First-principles data

Hf3TaC2N2 (Cmmm) (on the lattice of Hf3ZrC2N2) was studied in HSE06, where its N(E) within ~0.2 eV of EF equals 0.236 states/eV per atom.
Within PBEsol, Ti4MoWC4 (Pm, #6) (-1.5% biaxial strain in the (001) plane) (remark: without LO-TO splitting) is found to have a highest Γ-point phonon frequency of 729 cm-1.
Ti2FeIr2PdAl2 (P-4m2, #115) (-2% biaxial strain in the (001) plane) was studied in r²SCAN, where its magnetic moment equals 0.09 μB/atom.
Sc2HfO (Cmmm, #65) was studied in HISS, where its V/N equals 17.4 Å3/atom.
Within PBEsol, TaIrRhNi (Pmmm) (on the lattice of HfIrRhNi) is found to have a magnetic moment of 0.00 μB/atom.
Within r²SCAN, NbWCN (Pm) (remark: doubtful) is found to have a total EPC strength λ of 0.108 and an electron mean free path at 300 K of 25.84 nm.
AuAlSiSe4 (I-4, #82) was studied in HSE12, where its elastic stiffness constant C13 equals 32.83 GPa, its elastic stiffness constant C33 equals 65.13 GPa, its elastic stiffness constant C44 equals 30.39 GPa, its polycrystalline Poisson's ratio ν (Hill average) equals 0.256, its longitudinal wave velocity of the polycrystalline aggregate equals 3.621 km s⁻¹ and its transverse sound velocity vt of the polycrystalline aggregate equals 2.073 km s⁻¹.
LaY5Sc2O12 (P1, #1) was studied in MACE-MPA-0 (machine-learned potential), where its Voigt–Reuss–Hill shear modulus equals 59.70 GPa, its VRH Young's modulus equals 156.2 GPa, its frequency of the highest optical mode at Γ in the computed cell equals 580.8 cm-1, its mixing enthalpy with respect to R-3 Y3ScO6 and R-3 La3ScO6 equals 6.435 meV per atom, its polycrystalline Poisson's ratio ν (Hill average) equals 0.308 and its longitudinal wave velocity of the polycrystalline aggregate equals 6.667 km s⁻¹.
Within HSE06, BaK2HfSe3S (P1, #1) is found to have an average electron effective mass of 0.85 m0.
Within PET-OMAD-S+D3(BJ) (machine-learned potential), CaAg2Te2 (P-3m1) (remark: without LO-TO splitting) is found to have a highest Γ-point phonon frequency of 189 cm-1.
Within HISS, V2WIn (P4/mmm, #123) is found to have an elastic stiffness constant C44 of 107.0 GPa, a polycrystalline Poisson's ratio ν (Hill average) of 0.251, a longitudinal wave velocity of the polycrystalline aggregate of 5.262 km s⁻¹, a transverse sound velocity vt of the polycrystalline aggregate of 3.034 km s⁻¹ and a θD from elastic constants of 400.8 K.
Within r²SCAN-L, CaMg6Sc (P-6m2, #187) is found to have a V/N of 23.9 Å3/atom.
ScHfPtZn (P4mm) was studied in PBEsol, where its ρ0 × λ (∥ c) equals 21.81 10⁻¹⁶ Ω m², its polycrystalline Poisson's ratio ν (Hill average) equals 0.316, its longitudinal wave velocity of the polycrystalline aggregate equals 4.136 km s⁻¹, its transverse sound velocity vt of the polycrystalline aggregate equals 2.144 km s⁻¹ and its θD from elastic constants equals 274.9 K.
Within PBEsol, Zr6WPt (I4/mmm, #139) (remark: without LO-TO splitting) is found to have a highest Γ-point phonon frequency of 201 cm-1.
BaSrAg2Ge6 (Amm2, #38) was studied in WC, where its V/N equals 22.0 Å3/atom.
AlInGa2As3Sb (Amm2, #38) was studied in OFR2, where its formation enthalpy equals -0.29 eV atom⁻¹.
Within r²SCAN+D3(BJ), PtSeSO8 (Cm, #8) (+1.6% biaxial strain in the (010) plane) is found to have a wavenumber of the lowest-lying optical phonon at the Brillouin zone centre (negative if imaginary) of 77.64 cm-1.
LaLu2Ga2 (I4/mmm, #139) was studied in HSE06, where its V/N equals 26.6 Å3/atom.
ZrTi2ZnIn2 (I4/mmm, #139) was studied in PBEsol, where its wavenumber of the lowest-lying optical phonon at the Brillouin zone centre (negative if imaginary) equals 76.58 cm-1.
Within HSE06, TiAuGa (F-43m, #216) (on the lattice of HfAuGa) (remark: without LO-TO splitting) is found to have a highest Γ-point phonon frequency of 193 cm-1.
Within PBEsol, NiCu2In (P4/mmm, #123) is found to have a ρ(300 K) of 7.6 μΩ cm.
Within HSE06, MgHg4SeTe4 (Imm2, #44) is found to have a computed direct gap Eg,dir of 0.405 eV.
Within r²SCAN, AgAu (Pmma, #51) is found to have a transverse sound velocity vt of the polycrystalline aggregate of 1.448 km s⁻¹ and a θD from elastic constants of 187.8 K.
BaBiSe3 (Imma, #74) was studied in HSE06, where its computed energy gap equals 0.00 eV. When BaBiSe3 (orthorhombic BaBiSe3 type, P212121) is measured, the band gap is 0.9 eV (powder, 300 K, diffuse reflectance).
Within r²SCAN, LaIn (Imma, #74) is found to have a computed energy gap of 0.00 eV.
Within TPSSh, S (Cmcm, #63) (at 2 GPa) is found to have a computed energy gap of 1.62 eV. Measurements on S (orthorhombic, Fddd) at ambient pressure find a band gap of 2.6 eV.
Within r²SCAN+SOC, TaZrWMo (P4mm, #99) is found to have a computed energy gap of 0.00 eV.
Within PET-OMAD-S (machine-learned potential), Cs2K2Mg4SbAs3 (I4mm, #107) (-1.5% biaxial strain in the (001) plane) is found to have an E_strain of 1.871 meV per atom and a mean biaxial stress (tension positive) of -0.672 GPa.
ordered Mg0.5Cd0.5Ge2 (P2/m, #10) was studied in HSEsol+SOC, where its V/N equals 21.2 Å3/atom.
CaYS2 (R-3m, #166) was studied in SCAN, where its N(E) within ~0.2 eV of EF equals 0.336 states/eV per atom and its average Fermi velocity equals 6.649 10⁵ m/s.
Within r²SCANh, PbBiVO5 (P-1, #2) (at 2.5 GPa) is found to have a computed direct gap Eg,dir of 3.811 eV.
Within PBEsol+DMFT, Ta2NiAl3 (P63/mmc) is found to have a computed energy gap of 0.00 eV.